Calculated properties

Ag2CO3 (space group P21/m), -0.75% uniaxial strain along [100] by PET-MAD-S 1.6 (machine-learned potential) => volume 12.5 Å³ per atom [experimental value: unstrained Ag2CO3 (P21/m): volume 12.57 Å³/atom (diffraction)]
C18H14N2O2Te2 (space group P21/c, #14) by r2SCAN+D3(BJ) => volume 10.6 Å³ per atom
ScTiMn2Cu8Ga4 (space group I4/mmm) by DFT-PBEsol => volume 13.1 Å³ per atom
Zn2Au2Ba3P4 (space group P-3m1, #164), -1% equibiaxial strain in (0001) by DFT (r2SCAN) => volume 24.0 Å³ per atom
C6Al2Cl10N2S4 (space group P-1), at 0.5 GPa by MACE-MPA-0+D3(BJ) (machine-learned potential) (remark: doubtful: it relaxed to a cell whose proportions differ from the given one's by over 8%) => volume 21.7 Å³ per atom [experimental value: C6Al2Cl10N2S4 (P-1) at ambient pressure: volume 22.63 Å³/atom (293 K, diffraction)]
PtO2 (space group Pa-3, #205), +1.2% equibiaxial strain in (111) by DFT (r2SCAN) => volume 10.2 Å³ per atom
W4Te7S (space group Pm, #6), +1.5% equibiaxial strain in (001) by r2SCAN+D3(BJ) => volume 25.5 Å³ per atom
Ti5Co6Ta (space group Cmmm, #65) by DFT-PBEsol => volume 12.9 Å³ per atom
C3H4I2O2 (space group P21/c), at 0.5 GPa by r2SCAN+D3(BJ) => volume 15.6 Å³ per atom [experimental value: C3H4I2O2 (P21/c) at ambient pressure: volume 16.35 Å³/atom (130 K, diffraction)]
SnNiRhLaSb (space group P4/nmm, #129), -2% equibiaxial strain in (100) by PET-OMat-S (machine-learned potential) => volume 20.5 Å³ per atom
AgF2H (space group R-3m), +2% biaxial strain in the (0001) plane by PET-OMat-S+D3(BJ) (machine-learned potential) => volume 14.6 Å³ per atom
C12Cl8N4S2 (space group C2/m, #12) by SevenNet-l3i5+D3(BJ) (machine-learned potential) (remark: doubtful: it relaxed to a cell whose proportions differ from the given one's by over 8%) => volume 17.6 Å³ per atom
IrCoTa (space group P63/mmc, #194) by r2SCAN+rVV10 => volume 13.7 Å³ per atom
In2Ag2Au7 (space group C2/m, #12) by DFT-PBEsol => volume 18.7 Å³ per atom
AuK4I2Cl (space group P-1, #2) by DFT-PBEsol => volume 38.2 Å³ per atom
SbO2IF8 (space group P21/c), at 4 GPa by rVV10 => volume 12.3 Å³ per atom [experimental value: SbO2IF8 (P21/c) at ambient pressure: volume 14.60 Å³/atom (diffraction)]
RuLi2O3 (space group C2/m, #12), C2 ordering, 50% unlike pairs by MACE-MPA-0 (machine-learned potential) (remark: doubtful: it relaxed to a cell whose proportions differ from the given one's by over 8%) => volume 9.4 Å³ per atom
Mn5WSc4 (space group P4/mmm, #123), ferromagnetic by DFT (r2SCAN) (remark: doubtful) => volume 18.2 Å³ per atom
AlWO4 (space group C2/m, #12), +2% equibiaxial strain in (100) by hybrid DFT (HSE06) => volume 10.1 Å³ per atom [experimental value: unstrained AlWO4 (C2/m): volume 9.78 Å³/atom (diffraction)]
Ni6CoMn (space group Pmm2, #25), -0.75% [001] uniaxial strain by DFT-PBEsol => volume 10.6 Å³ per atom
Be3Pb3S2Se4 (space group Cm, #8), -1.5% [010] uniaxial strain by PET-OMAD-S (machine-learned potential) => volume 24.0 Å³ per atom
AuHf3N (space group Pm-3m, #221), -2% equibiaxial strain in (110) by r2SCAN+D3(BJ)-ATM => volume 16.4 Å³ per atom
Bi2CdHf6 (space group P-62m, #189) by DFT-PBEsol => volume 22.1 Å³ per atom
Bi3CuAuCo (space group P-3m1, #164), 6 GPa by PET-MAD-S 1.6 (machine-learned potential) => volume 20.4 Å³ per atom